Simulation summary

ordered InTe0.5Se0.5 [P-6m2], +3% isotropic strain within the (0001) plane by r2SCAN+D3(BJ) → V/N 34.0 Å³ per atom
hafnium(IV) silicate [R-3m] by revTPSS → V/N 9.3 Å³ per atom; vs experiment: HfSiO4 (I41/amd): volume = 10.73 Å³/atom (diffraction)
In2Ag [I4/mmm], under 1.5 GPa by SevenNet-0 (machine-learned potential) → V/N 22.5 Å³ per atom; vs experiment: In2Ag (I4/mcm) at ambient pressure: volume = 22.17 Å³/atom (diffraction)
Al2GaB3N6 [Cm], -3% strain applied along the [100] axis by SevenNet-0+D3(BJ) (machine-learned potential) → V/N 8.1 Å³ per atom
Ni2Zr [Fd-3m] by MACE-MPA-0 (machine-learned potential) → V/N 14.0 Å³ per atom; vs experiment: volume = 13.78 Å³/atom (diffraction)
PbLi6O5 [I4mm] by DFT-PBE → V/N 10.3 Å³ per atom
Pt2SSeTe2 [P3m1] by rev-vdW-DF2 → V/N 21.8 Å³ per atom
delta-tungsten mononitride [P-6m2] by DFT-PBEsol → V/N 10.0 Å³ per atom; vs experiment: volume = 10.23 Å³/atom (diffraction)
ordered HfSn0.75Ge0.25 [P-43m] by DFT-PBEsol → V/N 31.9 Å³ per atom
indium trifluoride [Pm-3m], -1% isotropic strain within the (110) plane by DFT-PBE → V/N 18.2 Å³ per atom; vs experiment: unstrained InF3 (R-3c): volume = 15.19 Å³/atom (diffraction)
ordered Zr0.5Ti0.5O2 [Cmmm], +1.5% strain applied along the [001] axis by DFT-PBEsol → V/N 11.6 Å³ per atom
2H-carborundum [P63mc], -0.5% strain applied along the [0001] axis by DFT-PBE → V/N 10.5 Å³ per atom; vs experiment: unstrained SiC (P63mc): volume = 10.34 Å³/atom (diffraction)
MoCrB8 [C2/m], +1.6% uniaxial strain along [010] by DFT-PBEsol → V/N 7.9 Å³ per atom
tetragonal PbTiO3 [P4mm], -1.2% uniaxial strain along [100] by DFT-PBEsol → V/N 12.8 Å³ per atom; vs experiment: unstrained PbTiO3 (P4mm): volume = 12.66 Å³/atom (90 K, diffraction)
ordered Zr0.4Hf0.6N [I4/mmm] by DFT-PBEsol → V/N 11.5 Å³ per atom
molybdenum monophosphide [P63/mmc] by MACE-MPA-0 (machine-learned potential) → V/N 14.2 Å³ per atom; vs experiment: MoP (P-6m2): volume = 14.35 Å³/atom (diffraction)
ZnPbSTe [P4/mmm], under 1.5 GPa by DFT-PBEsol → V/N 24.2 Å³ per atom
Na3SbSeS3 [R3m], -0.75% isotropic strain within the (0001) plane by DFT-r2SCAN → V/N 23.8 Å³ per atom
Cd4RbAs3 [R-3m] by DFT (LDA) → V/N 25.3 Å³ per atom; vs experiment: volume = 26.70 Å³/atom (200 K, diffraction)
cobalt monosilicide [P63/mmc], wurtzite input cell by DFT-PBEsol → V/N 14.5 Å³ per atom
scandium orthotantalate [P-4m2] by DFT-PBE → V/N 10.8 Å³ per atom
Nb3Ca2NaO10 [P4/mmm] by DFT-r2SCAN → V/N 14.1 Å³ per atom
YIn4N5 [I4/m], -1.5% biaxial strain in the (001) plane by GFN1-xTB (tight binding) → V/N 7.4 Å³ per atom
TiTaGe2Si2 [F222], -0.8% biaxial strain in the (001) plane by MACE-MPA-0 (machine-learned potential) → V/N 15.1 Å³ per atom
Sn8AuCu [C222] by PET-OMat-S (machine-learned potential) → V/N 25.6 Å³ per atom
Al3YN4 [Cm] by PET-OMAD-S (machine-learned potential) → V/N 12.2 Å³ per atom
Re2SSe2Te [P3m1] by PBE+D3(BJ) → V/N 19.5 Å³ per atom
ordered Hg0.5Zn0.5S [P3m1] by Stillinger-Weber (force field) → V/N 22.3 Å³ per atom
W2MoO9 [Cmmm], +1% biaxial strain in the (001) plane by DFT-PBEsol → V/N 15.3 Å³ per atom
SnCs2SiO4 [P-3m1] by MACE-MPA-0 (machine-learned potential) → V/N 16.9 Å³ per atom
ordered Sn0.375Ge0.0625Si0.5625 [R3m] by DFT-PBE → V/N 26.1 Å³ per atom
hafnium(IV) sulfide [P63mc] by rev-vdW-DF2 → V/N 22.2 Å³ per atom